ZrCu3S4 (I-42m) by HSE => volume 19.7 Å³/atom
orthorhombic Sr2BeAs2 (Cmc21) by r²SCAN => volume 26.7 Å³/atom
monoclinic Ba4Sr2Te3S3 (Cm) by HSE => volume 36.2 Å³/atom
Sc4AsS4 (I4/m) by SCAN => volume 20.2 Å³/atom
trigonal Ta5NbCN2 (P3m1) by PET-OMat-S (machine-learned potential) => volume 13.7 Å³/atom
Sr3Sc4O9 (R-3) by GGA-PBEsol => volume 13.5 Å³/atom
rhombohedral Cd5S4Se (R3m) by LDA => volume 25.0 Å³/atom
orthorhombic Sc4ZnCd3Sn4 (Imm2) by PET-MAD-S 1.6 (machine-learned potential) => volume 21.3 Å³/atom
tetragonal Pt4Sn (I4/m) by TM => volume 15.9 Å³/atom
triclinic Mg4Sb5As3 (P1) by PET-OMat-S (machine-learned potential) => volume 33.0 Å³/atom
VRuCoSi3 (R3m), at 12 GPa by TM => volume 13.1 Å³/atom
orthorhombic MgCd2S3 (Immm) by MACE-MPA-0 (machine-learned potential) => volume 19.9 Å³/atom
cubic Si (Ia-3), at a pressure of 3 GPa by spline MEAM (force field) => volume 17.0 Å³/atom [experiment: Si (Ia-3) at ambient pressure: volume 18.26 Å³/atom (diffraction)]
tetragonal Ir4Ga3Si (P4/mmm) by LDA => volume 13.5 Å³/atom
chalcopyrite ZnSiAs2, at a pressure of 2 GPa by GGA-PBEsol => volume 20.8 Å³/atom
trigonal GaAl2P2As (P3m1), uniaxial strain ∥ [11-20]: -1% by PET-OMAD-S (machine-learned potential) => volume 21.0 Å³/atom
trigonal ZrTi3C2S2 (P3m1) by HSE => volume 13.0 Å³/atom
cubic ScNi4Cu (F-43m) by LDA => volume 11.7 Å³/atom
triclinic RbInBr6 (P1) by mBEEF => volume 42.4 Å³/atom
Mo4S3Se2Te3 (P3m1) by r2SCAN+rVV10 => volume 21.4 Å³/atom
monoclinic ZrTi2O6 (Cm), at a pressure of 5 GPa by HSE => volume 11.2 Å³/atom
rhombohedral In4PSb3 (R3m), -1.5% (0001) biaxial strain by r2SCAN+SOC => volume 32.1 Å³/atom
tetragonal In5P2Sb3 (I-4m2) by r²SCAN => volume 31.2 Å³/atom
rhombohedral LaPtPdIn (R3m) by PET-OMat-S (machine-learned potential) => volume 22.5 Å³/atom
monoclinic Bi2Se3 (P21/m), -4.5% (100) biaxial strain by PET-MAD-S 1.6 (machine-learned potential) => volume 30.7 Å³/atom [experiment: unstrained Bi2Se3 (R-3m): volume 28.38 Å³/atom (diffraction)]
orthorhombic AlSn3Cu2 (Fmm2), uniaxial strain ∥ [010]: -2.4% by BEEF-vdW => volume 20.1 Å³/atom
tetragonal Pd2PtSn (P4/mmm), -3% (001) biaxial strain by MS-B86bl => volume 15.5 Å³/atom
Ta2RuNi (P4/mmm) by PET-OMat-S (machine-learned potential) => volume 15.2 Å³/atom
monoclinic Rb2Cs2ThO4 (C2/m) by r2SCAN+D4 => volume 24.1 Å³/atom
trigonal Ni2In3 (P-3m1), -1% (11-20) biaxial strain by r²SCAN => volume 17.4 Å³/atom [experiment: unstrained Ni2In3 (P-3m1): volume 17.65 Å³/atom (diffraction)]
cubic Dy2CuAu (Fm-3m) by PBEsol+D3(BJ)+U => volume 20.3 Å³/atom
LaAg2Al2 (I4/mmm), +1.5% biaxial strain in the (110) plane by r²SCAN => volume 21.8 Å³/atom